Co2 K7 O6 Rb1 (C2/m, No. 12); PBE+U; volume per atom: 22 Å^3/atom
CoSnF6 (Fm-3m); PBEsol (remark: doubtful: the run may have ended in a false, metastable or unconverged electronic or spin state); N(E) within ~0.2 eV of EF: 1.028 states/eV per atom
Ag4 O4 V1 (I-4, No. 82), ε_biax = +0.5% in the (100) plane; PBE; E_strain: 0.162 meV per atom; average in-plane normal stress (+ tensile, − compressive): 0.370 GPa
Br1 Cu1 P1 Sb1 (P3m1, No. 156); PBE+D3(BJ); volume per atom: 22 Å^3/atom
Mo1 S4 W1, 2D slab; HSEsol; electron affinity (EA): 4.1 eV
Nb1 Si6 Ta2 (C222, No. 21), ε_biax = -2% in the (001) plane; PBE; computed band-gap energy: 0.0 eV
Ge1 S1 Se1 Sn1 (P21/m, No. 11), ε_biax = -1.5% in the (001) plane; rev-vdW-DF2; volume per atom: 24 Å^3/atom
rocksalt SnSe (Fm-3m, No. 225), ε_biax = +0.8% in the (001) plane; PBE; computed band-gap energy: 0.0 eV; vs experimental value: unstrained SnSe (Pnma): band gap = 0.88 eV (polycrystal, 95% dense, UV-Vis-NIR reflectance)